DFT results

Task: estimate the HSE result for MoN₃Y in No. 15.
Answer: calculated E_g^dir 3.20 eV

Q: What does LAK give for Li2Mg3Si2 in R3m?
A: The calculated E_g^dir is 1.28 eV.

Task: estimate the HSE result for AlBa₃P₃ in No. 64.
Answer: calculated E_g^dir 1.39 eV

Q: What does HSE give for CsHS2O7 in P-1?
A: The calculated E_g^dir is 7.61 eV.

Q: What does HSE give for GeLi₂S₄Sn in No. 121?
A: The calculated E_g^dir is 2.47 eV and the calculated energy gap including spin-orbit interaction is 2.20 eV.

Task: estimate the GGA-PBEsol result for SnGeO4 in Cmmm.
Answer: calculated E_g^dir 0.96 eV

Task: estimate the HSE result for Ba₂CaI₆ in No. 14.
Answer: calculated E_g^dir 4.78 eV

Q: What does r²SCAN+rVV10 give for RhSSb in No. 198?
A: The calculated E_g^dir is 1.40 eV.

Task: estimate the r²SCAN+U+rVV10 result for delafossite CrCuO₂.
Answer: calculated E_g^dir 2.65 eV
Experiment gives it a smallest direct gap of 3.24 eV (powder, 295 K, diffuse reflectance).

Q: What does HSE give for Eu₂H₆Mg in No. 164?
A: The calculated E_g^dir is 2.23 eV and the density ρ is 5.30 g/cc.

Q: What does HSE06+D3 give for Cu₂GeTe₄Zn in No. 82?
A: The calculated E_g^dir is 0.96 eV, the calculated energy gap including spin-orbit interaction is 0.50 eV, the density ρ is 6.17 g/cc and the energy above the convex hull of competing phases is -5 meV atom⁻¹.
Measurements on Cu2GeTe4Zn (stannite, I-42m) find a density of 6.067 g/cm³ (300 K, X-ray).

Q: What does HSE give for beta-Sr2SiO4 in P21/c?
A: The calculated E_g^dir is 6.37 eV.

Task: estimate the HSE result for Li2CaO2 in P-3m1.
Answer: calculated E_g^dir 6.71 eV

Task: estimate the HSE result for HfO₄V in No. 12.
Answer: calculated E_g^dir 3.21 eV, density ρ 6.28 g/cc and energy above the convex hull of competing phases 26 meV atom⁻¹

Q: What does HSE give for As₂Se₂Te in No. 12?
A: The calculated E_g^dir is 1.28 eV.

Q: What does HSE give for ZrIrBi in F-43m?
A: The calculated E_g^dir is 0.91 eV.